Calculated properties

orthorhombic AlSiP₃ in Pnma, No. 62 | DFT (r2SCAN) | volume per atom 17.7 Å^3/atom [experiment: volume 17.61 Å³/atom (diffraction)]
orthorhombic YNbIr₂Sb₂ in Pmn2₁, No. 31 | DFT-PBEsol | volume per atom 21.1 Å^3/atom
tetragonal HfAu₈ in I4/mmm, No. 139 | DFT (r2SCAN) | volume per atom 17.9 Å^3/atom
trigonal MgYNi₂Si₂ in P-3m1, No. 164 | DFT-PBEsol | volume per atom 15.3 Å^3/atom